Formula	Space group	Case	observed	Method	Remark	Result
Sn2S3Te	P3m1	-	-	rVV10	-	near-Fermi-level density of states (DOS, window half-width ≈ 0.2 eV) 0.334 states/eV per atom
monoclinic ZnHg₂O₃ (zinc mercury oxide)	Cc	-	-	MACE-MPA-0+D3(BJ) (machine-learned potential)	-	incompressibility 90 GPa
trigonal LiZrSe₂ (lithium zirconium selenide)	P-3m1	uniaxial strain ∥ [0001]: +1.5%	-	MACE-MPA-0 (machine-learned potential)	-	lowest zone-center optical phonon frequency (negative if imaginary) 126.1 1/cm
HfZrRu2P2	P-4m2	-	-	DFT (r2SCAN)	-	crystal density 8.422 g/cm^3; ⟨dNN⟩ 2.574 Å; lattice parameter a 4.206 Å; cell length c 5.950 Å; average P-site bond length (4 nearest neighbors) 2.576 Å
orthorhombic HfZrTi₂N₄ (hafnium zirconium titanium nitride)	Pmmm	-	-	DFT (r2SCAN)	-	formation energy -1.88 eV/atom
rhombohedral CaMgTe₂ (calcium magnesium telluride)	R-3m	-	-	BLYP	doubtful: it includes the strain energy of another functional's geometry	formation energy -1.30 eV/atom
hexagonal Ti₆CoSe₂ (titanium cobalt selenide)	P-62m	-	-	AM05	-	theoretical VBM–CBM gap 0.00 eV
HfRuI4Br2	C2/m	-	-	HSE06+D3	-	I–neighbour distance averaged over the 2 closest atoms 2.765 Å; Br–neighbour distance averaged over the 2 closest atoms 2.567 Å
tetragonal CdSc₂S₄ (cadmium scandium sulfide)	P-42m	-	CdSc2S4 (spinel, Fd-3m): band gap = 2.3 eV	hybrid DFT (HSE06)	-	theoretical smallest direct gap 3.495 eV; directionally averaged hole effective mass (harmonic mean) 1.592 mₑ; GH 12.08 GPa; Young's modulus (Voigt–Reuss–Hill average) 32.14 GPa; elastic stiffness c11 42.90 GPa; elastic stiffness c12 30.54 GPa
rhombohedral MgAlPSe	R3m	-	-	hybrid DFT (HSE06)	-	CBM effective mass 0.37 mₑ
rhombohedral InAl₄As₄P	R3m	-	-	DFT (r2SCAN)	doubtful	c-axis lattice thermal conductivity at room temperature 10.64 W/(m·K)
hexagonal SrAuSb (strontium gold antimonide)	P-6m2	uniaxial strain ∥ [11-20]: -0.8%	unstrained SrAuSb (P63/mmc): volume = 27.40 Å³/atom (diffraction)	MACE-MPA-0 (machine-learned potential)	-	volume per atom 28.7 Å3/atom